Calculated properties

SevenNet-0 (machine-learned potential) run on Sr2TiNbO6 (P4/mmm) finished: mean atomic volume = 13.0 Å³/atom
HSEsol run on MgZnO2 (R-3m), +2% uniaxial strain along [0001], other dimensions held finished: computed smallest direct gap = 3.827 eV [experiment: MgZnO2 (alloy, P63mc): band gap 4.5 eV (film)]